Within rVV10, ZrS2 in #186 (in the VS2 lattice) (remark: without LO-TO splitting) is found to have an ω_max(Γ) of 399 1/cm. Measurements on unstrained ZrS2 (P-3m1) find a highest zone-centre phonon of 335 cm⁻¹ (Raman at room temperature).
VMg3Se4 in #215 was studied in GGA-PBEsol (remark: without LO-TO splitting), where its ω_max(Γ) equals 312 1/cm.
VNi2Si3 in #115 was studied in DFT-LDA (remark: without LO-TO splitting), where its ω_max(Γ) equals 392 1/cm.
Within LDA+U, FeO in #131 (in the CuO lattice) (remark: doubtful; without LO-TO splitting) is found to have an ω_max(Γ) of 786 1/cm. As measured, unstrained FeO (rock salt, Fm-3m) has a highest zone-centre phonon of 320 cm⁻¹ (inelastic neutron scattering).
Within PET-MAD-S 1.6 (machine-learned potential), Sn5GeSi4C2 in #8 (biaxially strained by +2% in the (001) plane, cell otherwise fixed) (remark: without LO-TO splitting) is found to have an ω_max(Γ) of 762 1/cm.
B19 VPt in #51 (+4.5% [001] uniaxial strain) was studied in r²SCAN (remark: without LO-TO splitting), where its ω_max(Γ) equals 232 1/cm.
In3Ga3Sb5As in #156 was studied in PET-OMat-S (machine-learned potential) (remark: without LO-TO splitting), where its ω_max(Γ) equals 207 1/cm.
Within GGA-PBEsol, SrLa3Al8 in #156 (remark: without LO-TO splitting) is found to have an ω_max(Γ) of 305 1/cm.
Within r²SCAN, L12 ZrAl3 (at a pressure of 3 GPa) (remark: without LO-TO splitting) is found to have an ω_max(Γ) of 348 1/cm.
hcp Au (uniaxial [11-20] strain of +1%, laterally clamped) was studied in DFT-LDA (remark: without LO-TO splitting), where its ω_max(Γ) equals 158 1/cm.
Within GGA-PBEsol, RuTi3CN in #38 (remark: without LO-TO splitting) is found to have an ω_max(Γ) of 771 1/cm.
Within HISS, GaAl3P3Sb in #8 (uniaxial [010] strain of -3%, laterally clamped) (remark: without LO-TO splitting) is found to have an ω_max(Γ) of 452 1/cm.